barium lead zirconium oxide (BaPbZr2O6) (Imm2, no. 44) | PBEsol (remark: without LO-TO splitting) | highest optical phonon frequency at Γ 788 cm⁻¹
indium(III) phosphide, -2% biaxial strain parallel to (110) | PBEsol (remark: without LO-TO splitting) | highest optical phonon frequency at Γ 307 cm⁻¹; vs measured: unstrained InP (zinc blende, F-43m): highest zone-centre phonon = 302 cm⁻¹ (confocal micro-Raman)
Al2GeSe (I-42d, no. 122) | r2SCAN (remark: without LO-TO splitting) | highest optical phonon frequency at Γ 395 cm⁻¹
ZnTlAlSe3Te (P1) | B3LYP (remark: without LO-TO splitting) | highest optical phonon frequency at Γ 337 cm⁻¹